Simulation summary

RbAgIn2Br8 (rubidium silver indium bromide) (P-1, no. 2) (P = 1 GPa) was studied in SevenNet-0 (machine-learned potential), where its volume per atom equals 32 A^3/atom.

Within LDA, V4Ni4PbSi3 (vanadium nickel lead silicide) (P-43m, no. 215) (remark: doubtful: it includes the strain energy of another functional's geometry) is found to have a ΔEf of -0.2 eV per atom.

gallium mononitride (+3% (11-20) biaxial strain) was studied in PBE, where its volume per atom equals 12 A^3/atom. Measurements on unstrained GaN (P63mc) find a volume of 11.52 Å³/atom (diffraction).

Within LDA, VRuN2 (P-6) (on the lattice of TaRuN2) is found to have a D(E) averaged from about 0.4 eV below to about 0.4 eV above EF of 0.880 states/eV per atom.

Within r2SCAN, Ru3Cu2NiAl6 (Cmmm) (-2.4% uniaxial strain along [010]) is found to have a unit-cell parameter a of 4.295 Å, a cell parameter along the b axis of 12.53 Å, a c-axis lattice parameter of 5.702 Å, a density ρ of 7.047 g cm⁻³, a mean NN distance of 2.510 Å and a minimum first-shell distance around Ru of 2.489 Å.

Zn2PCl (P3m1, no. 156) was studied in LDA, where its ΔEf equals -0.5 eV per atom.

SnSi3C4 (P-43m, no. 215) (+1.6% strain along the [111] axis, no transverse cell relaxation) was studied in LDA, where its lowest zone-center optical phonon frequency (negative if imaginary) equals 221.1 1/cm, its mean electronic dielectric constant ε∞ equals 7.894 and its direction-averaged n(0) equals 2.810.

Within PBEsol, MnFe2Ni9 intermetallic (P-3m1, no. 164) (+1.5% axial strain in the [11-20] direction) is found to have a volume per atom of 11 A^3/atom.

Within PBEsol, YHfZr3AlN2 (P3m1) is found to have a N(EF) of 0.641 states/eV per atom.

Within PET-OMat-S (machine-learned potential), Li2AgCd intermetallic (F-43m, no. 216) (remark: without LO-TO splitting) is found to have an ω_max(Γ) of 329 1/cm.

Within PBEsol, NaBrF2 (R-3m, no. 166) is found to have a density ρ of 3.174 g cm⁻³, a mean NN distance of 2.029 Å, a unit-cell parameter a of 5.527 Å, a c-axis lattice parameter of 8.360 Å and an average distance from the Br site to its 2 nearest neighbors of 1.967 Å.

Within GW (G₀W₀@PBE), Al2CS (P3m1, no. 156) (-2.4% (11-20) biaxial strain) is found to have a calculated energy band gap of 2.4 eV.

Sr2RuSnO6 (P4/mmm) was studied in r2SCAN, where its calculated energy band gap equals 0.0 eV.

Within HSE06@PBE, Cs2Sn2Cl3Br3 (P-4m2, no. 115) (+2.4% axial strain in the [100] direction) is found to have a calculated direct gap Eg,dir of 1.392 eV. Experimentally, unstrained CsSnCl1.5Br1.5 (alloy, Pm-3m) has a band gap of 2.26 eV (diffuse reflectance).

Within PBE, a free-standing 2D crystal of GaInSb2Te6 (remark: doubtful) is found to have an ionization potential (IP) of 4.7 eV.

Within HSE06@PBE, a free-standing 2D crystal of Bi2Sb2Te3Se3 (+1.6% in-plane biaxial strain) is found to have a calculated energy band gap of 0.7 eV.

Within PBE, Ta2NbN3 (P-6) (remark: without LO-TO splitting) is found to have an ω_max(Γ) of 664 1/cm.

Within PBEsol, GaB4P5 (Cm, no. 8) (+2.4% biaxial strain in (001), no Poisson relaxation) is found to have a mean NN distance of 2.020 Å, a minimum first-shell distance around P of 1.971 Å and a largest P–ligand distance in the first coordination shell of 2.062 Å.

Within EAM (force field), Co3Pt2Pd3 intermetallic (P4mm, no. 99) is found to have a bulk modulus of 228 GPa.

Fe3Pt2Ni3 (Pmmm) (+1% biaxial strain in the (010) plane, other dimensions held) was studied in PBE, where its D(E) averaged from about 0.2 eV below to about 0.2 eV above EF equals 0.654 states/eV per atom, its spin polarization around the Fermi energy equals -48.18 % and its maximum local spin moment equals 2.973 μ_B.

CeAsO (P4/nmm) was studied in r2SCAN (remark: doubtful: the cells may be in different spin or electronic states, so their differences needn't come from the stated change), where its magnetic moment equals 0.3 μB/atom.

Within EAM (force field), Fe4Co3Pd (Cmmm) is found to have a bulk modulus of 186 GPa.

Within r²SCAN+rVV10, Sn3Si3C4Ge2 (P3m1) is found to have a volume per atom of 17 A^3/atom.

PdCoSi4 (palladium cobalt silicide) (R-3m, no. 166) (P = 10 GPa) was studied in PET-OMAD-S (machine-learned potential), where its volume per atom equals 13 A^3/atom.

Ga3Al3N5As (Cm, no. 8) was studied in PBE, where its D(E) averaged from about 0.4 eV below to about 0.4 eV above EF equals 0.047 states/eV per atom.

SnGe2Te3 (P3m1) was studied in PET-MAD-S 1.6 (machine-learned potential), where its VRH shear modulus G equals 20.49 GPa, its modulus of elasticity (Hill average) equals 48.97 GPa, its elastic stiffness constant C11 equals 70.91 GPa, its elastic stiffness constant C12 equals 13.09 GPa, its elastic stiffness constant C13 equals 18.41 GPa and its elastic stiffness constant C33 equals 25.43 GPa.

HfTiN2 (P4/mmm) was studied in SCAN, where its D(E) averaged from about 0.2 eV below to about 0.2 eV above EF equals 0.390 states/eV per atom and its average Fermi velocity equals 7.742 10⁵ m/s.

Within r2SCAN, W2IrPt intermetallic (Pmm2, no. 25) (+3% strain along the [010] axis, no transverse cell relaxation) is found to have a calculated energy band gap of 0.0 eV.

Within rigid-ion Morse (force field), SnGe2SiO8 (Immm, no. 71) is found to have a bulk modulus of 259 GPa.

Within PBEsol, Zn2STe (R3m, no. 160) is found to have a calculated direct gap Eg,dir of 0.269 eV.

Mg2CdSe2S (Cmc2_1, no. 36) was studied in PBEsol, where its volume per atom equals 26 A^3/atom.

Sr5Si3 (strontium silicide) (I4/mcm, no. 140) (+1.5% (001) biaxial strain) was studied in PBEsol, where its volume per atom equals 32 A^3/atom. In experiments on unstrained Sr5Si3 (I4/mcm), the volume is 32.17 Å³/atom (298 K, diffraction).